First-principles data

With r²SCAN, we obtain for CaHfO3 (calcium hafnium oxide) (space group P4/mbm, no. 127) an atomisation energy per atom including spin-orbit effects of 6.91 eV atom⁻¹.
Calculations on Fe4HfSc (space group F-43m, no. 216) with r²SCAN yield an abs. cross section per particle volume (small sphere in water, 400–700 nm) of 14 μm²/μm³ and an abs. cross section per particle volume (small sphere in water, 700–1350 nm) of 4.1 μm²/μm³.
Calculations on Ga2MnPt8 (space group C2/m, no. 12) with r²SCAN yield a maximum local spin magnetic moment μ_spin within a sphere of 4.05 Bohr magnetons.
With r²SCAN, we obtain for SrFe2As2 (strontium iron arsenide) (space group I4/mmm, no. 139) an average iron spin moment with its induced spin polarisation included of 3.03 Bohr magnetons.
Experimentally, MnO2 (P42/mnm) has an ordered moment of 2.34 μB (for Mn). With HSE, we obtain for MnO2 (manganese(IV) oxide) (space group Pbcn, no. 60) a magnitude of the largest Mn magnetic moment within atomic spheres of 2.55 Bohr magnetons.
Calculations on Sr4AsBr5 (space group C2/m) with r²SCAN+rVV10 yield a formation energy from the elements of -2.18 eV atom⁻¹.
With HSE, we obtain for Ba2GaTe (space group Cmcm, no. 63) a calculated bandgap energy of 0.14 eV.
With r²SCAN+rVV10, we obtain for SbSrZr (space group P4/nmm, no. 129) a N(EF) including spin-orbit coupling of 0.33 per eV per atom.
Calculations on Sc2CSe (space group P63/mmc) with r²SCAN yield a B0 of 123 GPa.
With r²SCAN, we obtain for Pt3Sc4 (space group R-3m, no. 166) a V/N of 19.5 Å^3/atom.
With r²SCAN+U, we obtain for MgCo5(P2O7)4 (space group P-1) an avg. Bader charge (Mg) of 1.80 e, an avg. Bader charge (Co) of 1.74 e, an avg. Bader charge (P) of 3.89 e and an avg. Bader charge (O) of -1.49 e.
With r²SCAN, we obtain for As2GaNi7Sb2 (space group I4/mmm, no. 139) an interband part of Im ε(ω) at a photon energy of 3 eV of 11 and an interband part of Im ε(ω) at a photon energy of 5 eV of 7.0.
With r²SCAN, we obtain for Ag2BeS4Sn (space group I-4, no. 82) an occupation n_4d per Ag atom of 9.8, an Ag 4d-band center vs. VBM (occupied states) of -2.88 eV, an occupation n_5s per Sn atom of 1.2, a Sn 5s-band center vs. VBM (occupied states) of -8.51 eV, an occupation n_5p per Sn atom of 1.9 and an occupation n_3p per S atom of 4.7.
Calculations on Ga8Y3 (space group C2/m, no. 12) with r²SCAN yield a reflectance at a wavelength of 450 nm of 55 %, a reflectance at a wavelength of 550 nm of 55 %, a reflectance at a wavelength of 633 nm of 55 % and a reflectance at a wavelength of 650 nm of 55 %.
Calculations on Rb2Cd(SeO3)2 (space group R-3m) with r²SCAN yield a DOS effective mass md* of the conduction band of 0.78 mₑ, an electron effective density of states (Nc) at 300 K of 1.7e+19 per cm³, a ΔE to next CB of 0.65 eV, an effective mass of holes of 12 mₑ, an effective hole mass for density of states calculations of 19 mₑ and a valence-band effective DOS at 300 K of 2.1e+21 per cm³.
With r²SCAN, we obtain for CuSnY (space group Pnma, no. 62) an Y 4d contribution to N(EF) in states per eV per Y atom of 0.60, a Cu 3d contribution to N(EF) in states per eV per Cu atom of 0.067, a Sn 5s contribution to N(EF) in states per eV per Sn atom of 0.007 and a Sn 5p contribution to N(EF) in states per eV per Sn atom of 0.14.